DFT results

Formula & Symmetry & Functional & K0 [GPa] & experiment \\
\hline
AlAsBSb & No. 160 & DFT (LDA) & 67 & - \\
NbSSe & No. 160 & GFN1-xTB (tight binding) & 69 & - \\
Cd2Mn2SeTe3 & No. 156 & SevenNet-l3i5 (machine-learned potential) & 48 & - \\
face-centered cubic Li & - & PET-OMAD-S (machine-learned potential) & 13 & Li (Im-3m): bulk modulus = 11.6 GPa (experimental value quoted from Kittel's table) \\
Hf2RuNiSi2 & R-3m & PET-OMat-S (machine-learned potential) & 135 & - \\
Pb2Zn2STe3 & Pm & PET-OMAD-S (machine-learned potential) & 38 & - \\
Ca2HgMgPd & No. 44 & PET-OMat-S (machine-learned potential) & 42 & - \\
β-HgS & No. 216 & MACE-MPA-0 (machine-learned potential) & 48 & HgS (cinnabar): bulk modulus = 19.4 GPa (isothermal, powder XRD) \\